DFT results

Sc₂Co₄BCSi₂ [Amm2, orthorhombic] by PBEsol => lowest optical phonon at the zone centre (negative if imaginary) 130.0 cm⁻¹
AgAlO2 [Pna21], +2.4% shear strain between [001] and [010] by r2SCAN => lowest optical phonon at the zone centre (negative if imaginary) 49.07 cm⁻¹, mean electronic relative permittivity 3.857, long-wavelength refractive index (mean over directions) 1.964
Cs₂K₂Cd₄AsP₃ [Cm, monoclinic], external pressure of 2 GPa by r2SCAN => lowest optical phonon at the zone centre (negative if imaginary) 43.61 cm⁻¹
L12 TaIr3 [Pm-3m], at 4 GPa by LDA => lowest optical phonon at the zone centre (negative if imaginary) 135.6 cm⁻¹
LiAu₂Si [Fm3̄m, cubic] by AM05 => lowest optical phonon at the zone centre (negative if imaginary) 79.32 cm⁻¹
Al₄PAs₂Sb [I4̄2m, tetragonal] by PET-OMat-S (machine-learned potential) => lowest optical phonon at the zone centre (negative if imaginary) 87.14 cm⁻¹, mean lattice thermal conductivity at 300 K 32.18 W/(m K), lattice thermal conductivity across the c axis at 300 K 33.20 W/(m K), lattice thermal conductivity along the c axis at 300 K 30.14 W/(m K), mean lattice thermal conductivity at 300 K with a single isotope of each element 32.60 W/(m K)
delafossite LaCuO₂, +3% [112̄0] uniaxial strain, lateral dimensions fixed by PBEsol => lowest optical phonon at the zone centre (negative if imaginary) 109.2 cm⁻¹
Mg2Pb3S3Se2 [R-3m], -2% biaxial strain in the (10-10) plane by PBEsol => lowest optical phonon at the zone centre (negative if imaginary) 37.61 cm⁻¹
CsK₂RbAu₂P₂ [Pm, monoclinic], biaxially strained by +1% in the (001) plane by HSE06 => lowest optical phonon at the zone centre (negative if imaginary) 28.43 cm⁻¹
HgNO₂ [P2₁/c, monoclinic] by r2SCAN+D3(BJ) => lowest optical phonon at the zone centre (negative if imaginary) 29.67 cm⁻¹
ZrTa₂MoSi₂ [Cm, monoclinic] by MACE-MPA-0 (machine-learned potential) => lowest optical phonon at the zone centre (negative if imaginary) 72.50 cm⁻¹
KNbO₃ [Amm2, orthorhombic] by PBEsol => lowest optical phonon at the zone centre (negative if imaginary) -47.25 cm⁻¹, mean electronic relative permittivity 5.550, long-wavelength refractive index (mean over directions) 2.356 [experimental value: electronic permittivity = 4.69, refractive index = 2.33 (at 633 nm)]
PtRh3 [Pm-3m] by HSE12s => lowest optical phonon at the zone centre (negative if imaginary) 163.7 cm⁻¹
In3GaP3As [Pmm2] by r2SCAN => lowest optical phonon at the zone centre (negative if imaginary) 56.17 cm⁻¹, mean lattice thermal conductivity at 300 K 23.85 W/(m K), mean lattice thermal conductivity at 300 K with a single isotope of each element 24.04 W/(m K)
N₃SO₂F [Cc, monoclinic], external pressure of 1 GPa by r2SCAN+D3(BJ) => lowest optical phonon at the zone centre (negative if imaginary) 55.82 cm⁻¹
Ba2CuZnO4 [P4/mmm] by SevenNet-l3i5 (machine-learned potential) => lowest optical phonon at the zone centre (negative if imaginary) 71.10 cm⁻¹
ScNi₂Ge₂ [I4/mmm, tetragonal] by PBEsol => lowest optical phonon at the zone centre (negative if imaginary) 99.86 cm⁻¹
CaZn₂GaSi [I4mm, tetragonal] by LDA => lowest optical phonon at the zone centre (negative if imaginary) 83.59 cm⁻¹
WHf₃O₈ [P6̄m2, hexagonal] by rVV10 => lowest optical phonon at the zone centre (negative if imaginary) -45.78 cm⁻¹
V₂Te [P4/nmm, tetragonal] by LDA => lowest optical phonon at the zone centre (negative if imaginary) 25.32 cm⁻¹
Ir₄Cu₃ [R3, rhombohedral], external pressure of 20 GPa by r2SCAN => lowest optical phonon at the zone centre (negative if imaginary) 113.3 cm⁻¹
BeCdSn₂SbAs₃ [Cm, monoclinic], biaxially strained by -3.6% in the (001) plane by SevenNet-0 (machine-learned potential) => lowest optical phonon at the zone centre (negative if imaginary) 38.90 cm⁻¹
BaZrN2 [P4/nmm] by PBEsol => lowest optical phonon at the zone centre (negative if imaginary) 72.25 cm⁻¹
Mn2InGe [P4/mmm] by HSE06 (remark: doubtful: it relaxed to a cell whose proportions differ from the given one's by over 8%) => lowest optical phonon at the zone centre (negative if imaginary) 68.36 cm⁻¹
Pt₂SeS [Fmmm, orthorhombic], -0.75% [100] uniaxial strain by HSE06 => lowest optical phonon at the zone centre (negative if imaginary) 83.41 cm⁻¹
RbCN [Pmmn, orthorhombic], keeping the KCN lattice by PBEsol => lowest optical phonon at the zone centre (negative if imaginary) 19.65 cm⁻¹, mean electronic relative permittivity 2.282, long-wavelength refractive index (mean over directions) 1.511
akimotoite (MgSiO3) [R-3], +1.5% uniaxial strain along [1-100] by r2SCAN => lowest optical phonon at the zone centre (negative if imaginary) 286.1 cm⁻¹, mean electronic relative permittivity 3.006, long-wavelength refractive index (mean over directions) 1.734 [experimental value: unstrained MgSiO3 (Pbca): electronic permittivity = 2.66 (along c, 60 K, polarised infrared reflectance); unstrained MgSiO3 (enstatite): refractive index = 1.65 (approximate average index)]
Cu₂NiSiO₄ [P2/m, monoclinic], +1.6% [001] uniaxial strain, lateral dimensions fixed by r2SCAN => lowest optical phonon at the zone centre (negative if imaginary) 89.52 cm⁻¹
Hg₅S₃Te₂ [I4̄m2, tetragonal] by PBEsol => lowest optical phonon at the zone centre (negative if imaginary) 10.62 cm⁻¹, mean lattice thermal conductivity at 300 K 0.580 W/(m K), lattice thermal conductivity across the c axis at 300 K 0.618 W/(m K), mean lattice thermal conductivity at 300 K with a single isotope of each element 0.581 W/(m K)
Sr₂ZnCd₃Sn₂Si₂ [C2, monoclinic] by PBEsol => lowest optical phonon at the zone centre (negative if imaginary) -55.57 cm⁻¹
HfTaAl [Ima2] by PBEsol => lowest optical phonon at the zone centre (negative if imaginary) 55.99 cm⁻¹, electron-phonon coupling constant λ 0.448, electrons' mean free path at 300 K 4.662 nm
rhombohedral BN, biaxially strained by -1% in the (0001) plane by rev-vdW-DF2 => lowest optical phonon at the zone centre (negative if imaginary) 737.3 cm⁻¹